DFT results

formula; symmetry; case; method; result; measured
YInTeSe; R3m, rhombohedral; temperature: 300, bands: hse06, carriers: electrons, doping: 19; AMSET without the carriers' screening of phonons (r2SCAN's bands fitted to HSE06's, with spin-orbit coupling); "AMSET-calculated electron mobility μe at 300 K 21 cm2/V·s; AMSET electron mobility along the second-best axis at 300 K 30 cm2/V·s; ratio of POP to total scattering rate for electrons in the pristine crystal at T = 300 K 96 %; intrinsic electron–polar-phonon scattering rate at 300 K 128.5 per ps; μn from AMSET at 300 K and 10¹⁹ electrons/cm³ 19 cm2/V·s; electrical conductivity at an electron concentration of 10¹⁹ cm⁻³ and 300 K (AMSET) 31 S/cm"; -
CsCu2NbTe4; C2, monoclinic; temperature: 300, bands: hse06, carriers: electrons, doping: 19; AMSET without the carriers' screening of phonons (r2SCAN's bands fitted to HSE06's, with spin-orbit coupling); "AMSET-calculated electron mobility μe at 300 K 5 cm2/V·s; AMSET electron mobility along the second-best axis at 300 K 3 cm2/V·s; ratio of POP to total scattering rate for electrons in the pristine crystal at T = 300 K 98 %; intrinsic electron–polar-phonon scattering rate at 300 K 147.4 per ps; μn from AMSET at 300 K and 10¹⁹ electrons/cm³ 4 cm2/V·s; electrical conductivity at an electron concentration of 10¹⁹ cm⁻³ and 300 K (AMSET) 7 S/cm"; -
CuZnAuSiTe4; I-4, tetragonal; -; AMSET without the carriers' screening of phonons (r2SCAN's bands fitted to HSE06's, with spin-orbit coupling); "AMSET-calculated electron mobility μe at 300 K 525 cm2/V·s; Seebeck coefficient calculated with AMSET at 300 K and an electron concentration of 10¹⁹ cm⁻³ -198 μV K⁻¹; AMSET electron mobility along the second-best axis at 300 K 546 cm2/V·s; intrinsic electron–polar-phonon scattering rate at 300 K 12.5 per ps; ratio of POP to total scattering rate for electrons in the pristine crystal at T = 300 K 84 %; electrical conductivity at an electron concentration of 10¹⁹ cm⁻³ and 300 K (AMSET) 444 S/cm"; -
SrZn2Sb2; Pnma, orthorhombic; temperature: 300, carriers: electrons, doping: 19; AMSET, without screening, in r2SCAN with spin-orbit coupling; "AMSET-calculated electron mobility μe at 300 K 197 cm2/V·s; Seebeck coefficient calculated with AMSET at 300 K and an electron concentration of 10¹⁹ cm⁻³ -254 μV K⁻¹; AMSET power factor at 300 K and optimal electron doping 22.6 μW/(cm K²)"; -
SnGe3O8; Cmmm, orthorhombic; temperature: 300, carriers: electrons, doping: 19; AMSET in r2SCAN with spin-orbit coupling; "AMSET-calculated electron mobility μe at 300 K 346 cm2/V·s; Seebeck coefficient calculated with AMSET at 300 K and an electron concentration of 10¹⁹ cm⁻³ -106 μV K⁻¹; AMSET power factor at 300 K and optimal electron doping 3.9 μW/(cm K²)"; -
Cu9Sc5Se12; P31m, trigonal; temperature: 300, bands: hse06, carriers: electrons, doping: 19; AMSET without the carriers' screening of phonons (r2SCAN's bands fitted to HSE06's, with spin-orbit coupling); "AMSET-calculated electron mobility μe at 300 K 31 cm2/V·s; AMSET electron mobility along the second-best axis at 300 K 41 cm2/V·s; ratio of POP to total scattering rate for electrons in the pristine crystal at T = 300 K 92 %; intrinsic electron–polar-phonon scattering rate at 300 K 62.7 per ps; μn from AMSET at 300 K and 10¹⁹ electrons/cm³ 23 cm2/V·s; electrical conductivity at an electron concentration of 10¹⁹ cm⁻³ and 300 K (AMSET) 37 S/cm"; -
cinnabar HgTe; -; temperature: 300, bands: hse06, carriers: electrons, doping: 19; AMSET without the carriers' screening of phonons (r2SCAN's bands fitted to HSE06's, with spin-orbit coupling); "AMSET-calculated electron mobility μe at 300 K 100 cm2/V·s; AMSET electron mobility along the second-best axis at 300 K 78 cm2/V·s; ratio of POP to total scattering rate for electrons in the pristine crystal at T = 300 K 98 %; intrinsic electron–polar-phonon scattering rate at 300 K 63.3 per ps; μn from AMSET at 300 K and 10¹⁹ electrons/cm³ 100 cm2/V·s; electrical conductivity at an electron concentration of 10¹⁹ cm⁻³ and 300 K (AMSET) 160 S/cm"; HgTe (sphalerite, F-43m): electron mobility 25000 cm²/(V s) (298 K)
alpha-PbO2-type GeO2; -; temperature: 300, bands: hse06, carriers: electrons, doping: 19; AMSET (r2SCAN's bands fitted to HSE06's, with spin-orbit coupling); "AMSET-calculated electron mobility μe at 300 K 426 cm2/V·s; AMSET electron mobility along the second-best axis at 300 K 421 cm2/V·s; ratio of POP to total scattering rate for electrons in the pristine crystal at T = 300 K 88 %; intrinsic electron–polar-phonon scattering rate at 300 K 14.1 per ps; μn from AMSET at 300 K and 10¹⁹ electrons/cm³ 215 cm2/V·s; electrical conductivity at an electron concentration of 10¹⁹ cm⁻³ and 300 K (AMSET) 344 S/cm"; -
YCo4Sn3Sb9; R3, rhombohedral; temperature: 300, bands: hse06, carriers: electrons, doping: 19; AMSET without the carriers' screening of phonons (r2SCAN's bands fitted to HSE06's, with spin-orbit coupling); "AMSET-calculated electron mobility μe at 300 K 149 cm2/V·s; AMSET electron mobility along the second-best axis at 300 K 136 cm2/V·s; ratio of POP to total scattering rate for electrons in the pristine crystal at T = 300 K 93 %; intrinsic electron–polar-phonon scattering rate at 300 K 30.1 per ps; μn from AMSET at 300 K and 10¹⁹ electrons/cm³ 134 cm2/V·s; electrical conductivity at an electron concentration of 10¹⁹ cm⁻³ and 300 K (AMSET) 215 S/cm"; -
LN-type ZnSnO3; -; temperature: 300, bands: hse06, carriers: electrons, doping: 19; AMSET (r2SCAN's bands fitted to HSE06's, with spin-orbit coupling); "AMSET-calculated electron mobility μe at 300 K 183 cm2/V·s; AMSET electron mobility along the second-best axis at 300 K 184 cm2/V·s; ratio of POP to total scattering rate for electrons in the pristine crystal at T = 300 K 94 %; intrinsic electron–polar-phonon scattering rate at 300 K 37.1 per ps; μn from AMSET at 300 K and 10¹⁹ electrons/cm³ 172 cm2/V·s; electrical conductivity at an electron concentration of 10¹⁹ cm⁻³ and 300 K (AMSET) 276 S/cm"; ZnSnO3 (amorphous): electron mobility 30 cm²/(V s) (film, equal parts ZnO and SnO2)
hexagonal InGaO3; -; temperature: 300, bands: hse06, carriers: electrons, doping: 19; AMSET (r2SCAN's bands fitted to HSE06's, with spin-orbit coupling); "AMSET-calculated electron mobility μe at 300 K 314 cm2/V·s; AMSET electron mobility along the second-best axis at 300 K 314 cm2/V·s; ratio of POP to total scattering rate for electrons in the pristine crystal at T = 300 K 97 %; intrinsic electron–polar-phonon scattering rate at 300 K 22.1 per ps; μn from AMSET at 300 K and 10¹⁹ electrons/cm³ 188 cm2/V·s; electrical conductivity at an electron concentration of 10¹⁹ cm⁻³ and 300 K (AMSET) 301 S/cm"; InGaO3 (amorphous): electron mobility 1 cm²/(V s) (film, 1e+18 carriers per cm³, 298 K, Hall mobility, approximate, 50% Ga cation content)
Bi4Se3S3; Pmc2_1, orthorhombic; -; AMSET without the carriers' screening of phonons (r2SCAN's bands fitted to HSE06's, with spin-orbit coupling); "AMSET-calculated electron mobility μe at 300 K 24 cm2/V·s; AMSET power factor at 300 K and optimal electron doping 4.4 μW/(cm K²); Seebeck coefficient calculated with AMSET at 300 K and an electron concentration of 10¹⁹ cm⁻³ -286 μV K⁻¹; peak n-type ZT at 300 K with an assumed lattice thermal conductivity 0.12; AMSET electron mobility along the second-best axis at 300 K 23 cm2/V·s; intrinsic electron–polar-phonon scattering rate at 300 K 117.3 per ps"; -
MgIn2SnO6; Ibca, orthorhombic; temperature: 300, bands: hse06, carriers: electrons, doping: 19; AMSET (r2SCAN's bands fitted to HSE06's, with spin-orbit coupling); "AMSET-calculated electron mobility μe at 300 K 273 cm2/V·s; AMSET electron mobility along the second-best axis at 300 K 274 cm2/V·s; ratio of POP to total scattering rate for electrons in the pristine crystal at T = 300 K 98 %; intrinsic electron–polar-phonon scattering rate at 300 K 23.4 per ps; μn from AMSET at 300 K and 10¹⁹ electrons/cm³ 160 cm2/V·s; electrical conductivity at an electron concentration of 10¹⁹ cm⁻³ and 300 K (AMSET) 256 S/cm"; -
KSnSb; R-3m, rhombohedral; temperature: 300, bands: hse06, carriers: electrons, doping: 19; AMSET without the carriers' screening of phonons (r2SCAN's bands fitted to HSE06's, with spin-orbit coupling); "AMSET-calculated electron mobility μe at 300 K 282 cm2/V·s; AMSET electron mobility along the second-best axis at 300 K 352 cm2/V·s; ratio of POP to total scattering rate for electrons in the pristine crystal at T = 300 K 86 %; intrinsic electron–polar-phonon scattering rate at 300 K 23.7 per ps; μn from AMSET at 300 K and 10¹⁹ electrons/cm³ 184 cm2/V·s; electrical conductivity at an electron concentration of 10¹⁹ cm⁻³ and 300 K (AMSET) 295 S/cm"; -
HgZnGa4O8; F-43m, cubic; temperature: 300, bands: hse06, carriers: electrons, doping: 19; AMSET (r2SCAN's bands fitted to HSE06's, with spin-orbit coupling); "AMSET-calculated electron mobility μe at 300 K 246 cm2/V·s; AMSET electron mobility along the second-best axis at 300 K 246 cm2/V·s; ratio of POP to total scattering rate for electrons in the pristine crystal at T = 300 K 91 %; intrinsic electron–polar-phonon scattering rate at 300 K 26.2 per ps; μn from AMSET at 300 K and 10¹⁹ electrons/cm³ 181 cm2/V·s; electrical conductivity at an electron concentration of 10¹⁹ cm⁻³ and 300 K (AMSET) 290 S/cm"; -
Be3N2; R3m, rhombohedral; temperature: 300, bands: hse06, carriers: electrons, doping: 19; AMSET without the carriers' screening of phonons (r2SCAN's bands fitted to HSE06's, with spin-orbit coupling); "AMSET-calculated electron mobility μe at 300 K 569 cm2/V·s; AMSET electron mobility along the second-best axis at 300 K 540 cm2/V·s; ratio of POP to total scattering rate for electrons in the pristine crystal at T = 300 K 59 %; intrinsic electron–polar-phonon scattering rate at 300 K 5.5 per ps; μn from AMSET at 300 K and 10¹⁹ electrons/cm³ 210 cm2/V·s; electrical conductivity at an electron concentration of 10¹⁹ cm⁻³ and 300 K (AMSET) 336 S/cm"; -
alpha-B2O3; -; -; AMSET (r2SCAN's bands fitted to HSE06's, with spin-orbit coupling); "AMSET-calculated electron mobility μe at 300 K 13 cm2/V·s; AMSET power factor at 300 K and optimal electron doping 12.4 μW/(cm K²); Seebeck coefficient calculated with AMSET at 300 K and an electron concentration of 10¹⁹ cm⁻³ -410 μV K⁻¹; AMSET electron mobility along the second-best axis at 300 K 14 cm2/V·s; intrinsic electron–polar-phonon scattering rate at 300 K 52.1 per ps; ratio of POP to total scattering rate for electrons in the pristine crystal at T = 300 K 81 %"; -
Cu2BeGeTe4; I-4, tetragonal; -; AMSET without the carriers' screening of phonons (r2SCAN's bands fitted to HSE06's, with spin-orbit coupling); "AMSET-calculated electron mobility μe at 300 K 861 cm2/V·s; Seebeck coefficient calculated with AMSET at 300 K and an electron concentration of 10¹⁹ cm⁻³ -244 μV K⁻¹; AMSET electron mobility along the second-best axis at 300 K 823 cm2/V·s; intrinsic electron–polar-phonon scattering rate at 300 K 5.3 per ps; ratio of POP to total scattering rate for electrons in the pristine crystal at T = 300 K 80 %; electrical conductivity at an electron concentration of 10¹⁹ cm⁻³ and 300 K (AMSET) 505 S/cm"; -
Ag2HgSiTe4; I-4, tetragonal; temperature: 300, bands: hse06, carriers: electrons, doping: 19; AMSET without the carriers' screening of phonons (r2SCAN's bands fitted to HSE06's, with spin-orbit coupling); "AMSET-calculated electron mobility μe at 300 K 609 cm2/V·s; AMSET electron mobility along the second-best axis at 300 K 608 cm2/V·s; ratio of POP to total scattering rate for electrons in the pristine crystal at T = 300 K 97 %; intrinsic electron–polar-phonon scattering rate at 300 K 28.1 per ps; μn from AMSET at 300 K and 10¹⁹ electrons/cm³ 353 cm2/V·s; electrical conductivity at an electron concentration of 10¹⁹ cm⁻³ and 300 K (AMSET) 566 S/cm"; -
Sr4Sb2Se; I-42d; temperature: 300, bands: hse06, carriers: electrons, doping: 19; AMSET without the carriers' screening of phonons (r2SCAN's bands fitted to HSE06's, with spin-orbit coupling); "AMSET-calculated electron mobility μe at 300 K 45 cm2/V·s; AMSET electron mobility along the second-best axis at 300 K 18 cm2/V·s; ratio of POP to total scattering rate for electrons in the pristine crystal at T = 300 K 98 %; intrinsic electron–polar-phonon scattering rate at 300 K 112.2 per ps; μn from AMSET at 300 K and 10¹⁹ electrons/cm³ 33 cm2/V·s; electrical conductivity at an electron concentration of 10¹⁹ cm⁻³ and 300 K (AMSET) 53 S/cm"; -
CuPt-ordered InGaP2; -; -; AMSET without the carriers' screening of phonons (r2SCAN's bands fitted to HSE06's, with spin-orbit coupling); "AMSET-calculated electron mobility μe at 300 K 1945 cm2/V·s; AMSET power factor at 300 K and optimal electron doping 6.5 μW/(cm K²); Seebeck coefficient calculated with AMSET at 300 K and an electron concentration of 10¹⁹ cm⁻³ -86 μV K⁻¹; peak n-type ZT at 300 K with an assumed lattice thermal conductivity 0.17; AMSET electron mobility along the second-best axis at 300 K 2283 cm2/V·s; intrinsic electron–polar-phonon scattering rate at 300 K 6.5 per ps"; Ga0.5In0.5P (alloy, F-43m): electron mobility 3000 cm²/(V s) (2e+15 carriers per cm³, 300 K, n-type, undoped)
rock-salt PbTe; -; -; AMSET without the carriers' screening of phonons (r2SCAN's bands fitted to HSE06's, with spin-orbit coupling); "AMSET-calculated electron mobility μe at 300 K 1456 cm2/V·s; AMSET power factor at 300 K and optimal electron doping 13.0 μW/(cm K²); Seebeck coefficient calculated with AMSET at 300 K and an electron concentration of 10¹⁹ cm⁻³ -91 μV K⁻¹; peak n-type ZT at 300 K with an assumed lattice thermal conductivity 0.31; AMSET electron mobility along the second-best axis at 300 K 1456 cm2/V·s; intrinsic electron–polar-phonon scattering rate at 300 K 24.8 per ps"; electron mobility 1600 cm²/(V s) (single crystal, 295 K, Hall mobility, Hall effect)
wurtzite GaAs; -; temperature: 300, bands: hse06, carriers: electrons, doping: 18; AMSET (r2SCAN's bands fitted to HSE06's, without spin-orbit coupling); "AMSET-calculated electron mobility μe at 300 K 5017 cm2/V·s; AMSET electron mobility along the second-best axis at 300 K 4557 cm2/V·s; ratio of POP to total scattering rate for electrons in the pristine crystal at T = 300 K 91 %; intrinsic electron–polar-phonon scattering rate at 300 K 3.8 per ps; n-type mobility μ from AMSET (10¹⁸ carriers/cm³, 300 K) 1982 cm2/V·s; AMSET electrical conductivity at 300 K and an electron concentration of 10¹⁸ cm⁻³ 318 S/cm"; GaAs (cubic, F-43m): electron mobility 8500 cm²/(V s) (300 K)
CsInSb4; Pnma, orthorhombic; temperature: 300, bands: hse06, carriers: electrons, doping: 19; AMSET without the carriers' screening of phonons (r2SCAN's bands fitted to HSE06's, with spin-orbit coupling); "AMSET-calculated electron mobility μe at 300 K 267 cm2/V·s; AMSET electron mobility along the second-best axis at 300 K 221 cm2/V·s; ratio of POP to total scattering rate for electrons in the pristine crystal at T = 300 K 90 %; intrinsic electron–polar-phonon scattering rate at 300 K 29.4 per ps; μn from AMSET at 300 K and 10¹⁹ electrons/cm³ 165 cm2/V·s; electrical conductivity at an electron concentration of 10¹⁹ cm⁻³ and 300 K (AMSET) 265 S/cm"; -
TlBiTe2; R3m, rhombohedral; temperature: 300, bands: hse06, carriers: electrons, doping: 19; AMSET without the carriers' screening of phonons (r2SCAN's bands fitted to HSE06's, with spin-orbit coupling); "AMSET-calculated electron mobility μe at 300 K 199 cm2/V·s; AMSET electron mobility along the second-best axis at 300 K 193 cm2/V·s; ratio of POP to total scattering rate for electrons in the pristine crystal at T = 300 K 94 %; intrinsic electron–polar-phonon scattering rate at 300 K 44.6 per ps; μn from AMSET at 300 K and 10¹⁹ electrons/cm³ 172 cm2/V·s; electrical conductivity at an electron concentration of 10¹⁹ cm⁻³ and 300 K (AMSET) 275 S/cm"; TlBiTe2 (R-3m): electron mobility 64 cm²/(V s) (5e+19 carriers per cm³, 300 K, Hall mobility, n-type, highly degenerate)
MgSb2; I4_122, tetragonal; temperature: 300, bands: hse06, carriers: electrons, doping: 19; AMSET without the carriers' screening of phonons (r2SCAN's bands fitted to HSE06's, with spin-orbit coupling); "AMSET-calculated electron mobility μe at 300 K 354 cm2/V·s; AMSET electron mobility along the second-best axis at 300 K 420 cm2/V·s; ratio of POP to total scattering rate for electrons in the pristine crystal at T = 300 K 87 %; intrinsic electron–polar-phonon scattering rate at 300 K 19.1 per ps; μn from AMSET at 300 K and 10¹⁹ electrons/cm³ 242 cm2/V·s; electrical conductivity at an electron concentration of 10¹⁹ cm⁻³ and 300 K (AMSET) 388 S/cm"; -
Sr4Sb2Te; I-42d; temperature: 300, bands: hse06, carriers: electrons, doping: 19; AMSET without the carriers' screening of phonons (r2SCAN's bands fitted to HSE06's, with spin-orbit coupling); "AMSET-calculated electron mobility μe at 300 K 11 cm2/V·s; AMSET electron mobility along the second-best axis at 300 K 10 cm2/V·s; ratio of POP to total scattering rate for electrons in the pristine crystal at T = 300 K 96 %; intrinsic electron–polar-phonon scattering rate at 300 K 143.8 per ps; μn from AMSET at 300 K and 10¹⁹ electrons/cm³ 9 cm2/V·s; electrical conductivity at an electron concentration of 10¹⁹ cm⁻³ and 300 K (AMSET) 15 S/cm"; -
HgTe6; C2, monoclinic; -; AMSET without the carriers' screening of phonons (r2SCAN's bands fitted to HSE06's, with spin-orbit coupling); "AMSET-calculated electron mobility μe at 300 K 58 cm2/V·s; AMSET power factor at 300 K and optimal electron doping 16.8 μW/(cm K²); Seebeck coefficient calculated with AMSET at 300 K and an electron concentration of 10¹⁹ cm⁻³ -273 μV K⁻¹; peak n-type ZT at 300 K with an assumed lattice thermal conductivity 0.29; AMSET electron mobility along the second-best axis at 300 K 72 cm2/V·s; intrinsic electron–polar-phonon scattering rate at 300 K 34.4 per ps"; -
GeSiO4; P2/c, monoclinic; temperature: 300, bands: hse06, carriers: electrons, doping: 19; AMSET (r2SCAN's bands fitted to HSE06's, with spin-orbit coupling); "AMSET-calculated electron mobility μe at 300 K 338 cm2/V·s; AMSET electron mobility along the second-best axis at 300 K 335 cm2/V·s; ratio of POP to total scattering rate for electrons in the pristine crystal at T = 300 K 81 %; intrinsic electron–polar-phonon scattering rate at 300 K 11.8 per ps; μn from AMSET at 300 K and 10¹⁹ electrons/cm³ 157 cm2/V·s; electrical conductivity at an electron concentration of 10¹⁹ cm⁻³ and 300 K (AMSET) 252 S/cm"; -
Ra2SiSb4; I-42d, tetragonal; temperature: 300, bands: hse06, carriers: electrons, doping: 19; AMSET without the carriers' screening of phonons (r2SCAN's bands fitted to HSE06's, with spin-orbit coupling); "AMSET-calculated electron mobility μe at 300 K 40 cm2/V·s; AMSET electron mobility along the second-best axis at 300 K 37 cm2/V·s; ratio of POP to total scattering rate for electrons in the pristine crystal at T = 300 K 99 %; intrinsic electron–polar-phonon scattering rate at 300 K 79.0 per ps; μn from AMSET at 300 K and 10¹⁹ electrons/cm³ 36 cm2/V·s; electrical conductivity at an electron concentration of 10¹⁹ cm⁻³ and 300 K (AMSET) 57 S/cm"; -
full-Heusler Fe2TaAl; Fm-3m, cubic; temperature: 300, bands: hse06, carriers: electrons, doping: 19; AMSET without the carriers' screening of phonons (r2SCAN's bands fitted to HSE06's, with spin-orbit coupling); "AMSET-calculated electron mobility μe at 300 K 735 cm2/V·s; AMSET electron mobility along the second-best axis at 300 K 735 cm2/V·s; ratio of POP to total scattering rate for electrons in the pristine crystal at T = 300 K 99 %; intrinsic electron–polar-phonon scattering rate at 300 K 8.1 per ps; μn from AMSET at 300 K and 10¹⁹ electrons/cm³ 423 cm2/V·s; electrical conductivity at an electron concentration of 10¹⁹ cm⁻³ and 300 K (AMSET) 678 S/cm"; -
KSb2Se4; P-1, triclinic; -; AMSET without the carriers' screening of phonons (r2SCAN's bands fitted to HSE06's, with spin-orbit coupling); "AMSET-calculated electron mobility μe at 300 K 22 cm2/V·s; AMSET power factor at 300 K and optimal electron doping 7.0 μW/(cm K²); Seebeck coefficient calculated with AMSET at 300 K and an electron concentration of 10¹⁹ cm⁻³ -346 μV K⁻¹; peak n-type ZT at 300 K with an assumed lattice thermal conductivity 0.19; AMSET electron mobility along the second-best axis at 300 K 9 cm2/V·s; intrinsic electron–polar-phonon scattering rate at 300 K 117.7 per ps"; -